Calculations on cubic CaO₃Ti (space group Pm-3m) with r2SCAN yield a length of lattice vector a of 3.852 Å. As measured, it has a = 3.897 Å (cubic perovskite, high-temperature phase, above 1634 K).
With PBE+D3, we obtain for ThSi2-type Si₂U a length of lattice vector a of 3.857 Å and a cell parameter along the c axis of 14.022 Å. In the lab, it shows a = 3.922, c = 14.154 Å (diffraction).